compound & space group & case & theory & result & measured \\
\hline
ZrLi$_2$N$_2$ & P$\bar{3}$m1, No. 164 & neutral zirconium vacancy, 45-atom supercell & LDA & calculated largest energy gap near the Fermi level 1.913 eV; calculated HOMO-LUMO gap 0.000 eV & - \\
tetragonal ZrSrO$_3$ & I4/mcm, No. 140 & - & MACE-MPA-0 (machine-learned potential) & formation enthalpy -3.39 eV/atom & ZrSrO3 (orthorhombic perovskite, Pnma): formation enthalpy = -1768 kJ/mol, or -3.664 eV/atom (powder, 298.15 K, emf third-law analysis combined with binary oxide data) \\